- Pd-Ni-Cu-In compound PdNi6CuIn4 [Pmm2]: PET-OMat-S (machine-learned potential) cell volume per atom 16.4 Å³ per atom
- Ga4SbP3As2 [Cm], (001)-plane biaxial strain: -2%: GFN1-xTB (tight binding) cell volume per atom 23.3 Å³ per atom
- Al-Cu compound AlCu [P-6m2], under uniaxial strain of -1% in the [1-100] direction: EAM (force field) cell volume per atom 12.8 Å³ per atom [experimental value: unstrained AlCu (C2/m): volume 14.03 Å³/atom (diffraction)]
- TiSiC2 [P3m1]: LDA cell volume per atom 11.3 Å³ per atom
- Cd4TeSeS2 [Cm]: SevenNet-l3i5 (machine-learned potential) cell volume per atom 29.5 Å³ per atom
- K-Pt-Ni compound K4PtNi [R-3m], under uniaxial strain of +1% in the [1-100] direction: PBEsol cell volume per atom 36.1 Å³ per atom
- IrNiSi2 [Pmn21]: PET-OMat-S (machine-learned potential) cell volume per atom 13.5 Å³ per atom
- TaMoN2 (tantalum molybdenum nitride) [P-6m2]: PET-OMat-S (machine-learned potential) cell volume per atom 10.6 Å³ per atom
- gold (Au), at 2.5 GPa: PBEsol cell volume per atom 16.8 Å³ per atom [experimental value: Au (Fm-3m) at ambient pressure: volume 16.88 Å³/atom (293 K, diffraction)]
- YAl5N6 (yttrium aluminum nitride) [P2/m]: PBEsol cell volume per atom 9.4 Å³ per atom
- Th2ZnN3 (thorium zinc nitride) [Immm]: PBEsol cell volume per atom 14.6 Å³ per atom
- Zn5S2SeTe2 [Imm2]: LDA cell volume per atom 22.6 Å³ per atom
- SrEuTi2O6 (strontium europium titanium oxide) [Fm-3m], at 3 GPa: PBEsol cell volume per atom 11.6 Å³ per atom
- Cu8SbAs3 [Amm2], (010)-plane biaxial strain: -0.5%: PBE cell volume per atom 15.0 Å³ per atom
- AuAgSn3 [C2], +1.5% uniaxial strain along [100]: r²SCAN cell volume per atom 23.9 Å³ per atom
- WGeSi [I4mm]: PBE cell volume per atom 14.6 Å³ per atom
- Hf4CN2 [Cmme], (001)-plane biaxial strain: +1.6%: SevenNet-0 (machine-learned potential) cell volume per atom 14.0 Å³ per atom
- PbCl2-type strontium fluoride: PBE cell volume per atom 15.1 Å³ per atom [experimental value: SrF2 (Fm-3m): volume 15.54 Å³/atom (diffraction)]
- In-Au-Sn compound In3AuSn [Cm]: MACE-MPA-0 (machine-learned potential) (remark: doubtful: it relaxed to a cell whose proportions differ from the given one's by over 8%) cell volume per atom 25.8 Å³ per atom
- Nb3AlC2N2 [Cm]: PBEsol cell volume per atom 10.7 Å³ per atom
- Mg2AsCl [P3m1], (0001)-plane biaxial strain: -2.4%: PBE cell volume per atom 22.7 Å³ per atom
- scheelite zirconium germanate, (110)-plane biaxial strain: -1.2%: PET-MAD-S 1.6 (machine-learned potential) cell volume per atom 10.3 Å³ per atom [experimental value: unstrained ZrGeO4 (I41/a): volume 10.41 Å³/atom (diffraction)]
- Zr8Mo4CN3 [P-3m1], at 16 GPa: PBEsol cell volume per atom 14.4 Å³ per atom
- Ti5C2N3 [C2/m], (001)-plane biaxial strain: +1%: PET-OMat-S (machine-learned potential) cell volume per atom 10.0 Å³ per atom
- SrCaRu2O6 (strontium calcium ruthenium oxide) [P4/mmm]: PBE cell volume per atom 12.3 Å³ per atom
- Zr2TiGeO8 [Cm], at 15 GPa: PBEsol cell volume per atom 12.0 Å³ per atom
- HfZrS2Se2 [Pm], under uniaxial strain of +2.4% in the [010] direction: LDA cell volume per atom 22.2 Å³ per atom
- SnGe2SiO8 [P3], at 15 GPa: PBEsol cell volume per atom 14.8 Å³ per atom
- Cu [Fm-3m]: LDA cell volume per atom 11.0 Å³ per atom [experimental value: volume 11.79 Å³/atom (293 K, diffraction)]
- Mg2TiGeO6 [R3], (0001)-plane biaxial strain: -0.5%: rigid-ion Morse (force field) cell volume per atom 10.2 Å³ per atom
- 21R-silicon carbide, under uniaxial strain of +0.75% in the [0001] direction: PET-OMat-S (machine-learned potential) cell volume per atom 10.5 Å³ per atom [experimental value: unstrained SiC (P3m1): volume 10.34 Å³/atom (diffraction)]
- K2GaBO4 [F-43m], at 7.5 GPa: LDA cell volume per atom 12.8 Å³ per atom